Calculated properties

Compound & Symmetry & Case & Theory & Work function Φ [eV] & experiment \\
\hline
La1 Ni1 Si1 & Cmce, No. 64 & (110) surface, spin-restricted & r²SCAN+rVV10 & 2.26 & - \\
NiSi2 & Fm-3m & (110) surface, no spin & r²SCAN+rVV10 & 4.65 & NiSi2 (Fm-3m): work function 5.03 eV \\
Mo2 N1 & I4$_1$/amd, No. 141 & (001) surface & r2SCAN meta-GGA & 3.68 & Mo2 N1 (phase not stated): work function 5.33 eV \\
LiPt3B & P-62m & (10-10) surface & r2SCAN meta-GGA & 4.18 & - \\
Heusler YbPd$_2$Pb & - & (100) surface & r²SCAN+rVV10 & 4.21 & - \\
Ni1 Sc1 Si3 & Cmmm, No. 65 & (100) surface, spin-restricted & r2SCAN meta-GGA & 4.64 & - \\
La5 Tl3 & P6$_3$/mcm, No. 193 & (0001) surface & DFT (PBE) & 2.70 & - \\
IrSi & P63/mmc & (10-10) surface & DFT (PBE) & 4.76 & IrSi (Pnma): work function 5.08 eV (photoemission in UHV) \\
CsCl-type MgRh & Pm-3m & (110) surface & DFT (PBE) & 4.27 & - \\
TaAsS2 & R-3m & (0001) surface & r2SCAN meta-GGA & 5.97 & - \\
B1 Pd2 & Pnnm, No. 58 & (101) surface & DFT (PBE) & 5.08 & - \\
Pd3 Te2 & Cmcm, No. 63 & (130) surface & r2SCAN meta-GGA & 4.76 & - \\
B2 ZrRu & - & (211) surface & DFT (PBE) & 3.40 & - \\
Hf1 Sb2 & Pnnm, No. 58 & (100) surface & r2SCAN meta-GGA & 4.27 & - \\
Ac1 Pt2 Sn2 & C2/m, No. 12 & (51-1) surface & r2SCAN meta-GGA & 3.94 & - \\
CsBa4Pt5 & Cmcm & (010) surface & DFT (PBE) & 1.29 & - \\
Ba1 Pt3 Sr2 & Cmcm, No. 63 & (010) surface & r²SCAN+rVV10 & 2.12 & - \\
Ca6AlSbO2 & Fm-3m & (211) surface & r2SCAN meta-GGA & 2.53 & - \\
Cu1 Nb3 Pb1 & P4/nmm, No. 129 & (001) surface & r2SCAN meta-GGA & 4.18 & - \\
La1 P1 Pt1 & I4$_1$md, No. 109 & (110) surface & r²SCAN+rVV10 & 3.39 & - \\
Mo3Sb7 & Im-3m & (211) surface & r2SCAN meta-GGA & 4.48 & - \\
Th7Co3 & P63mc & (10-10) surface, no spin & r²SCAN+rVV10 & 3.01 & - \\
Ag1 Ba1 Ge1 & P6$_3$/mmc, No. 194 & (10-12) surface & DFT (PBE) & 3.32 & - \\
Th2Sn & I4/mcm & (101) surface & DFT (PBE) & 3.19 & - \\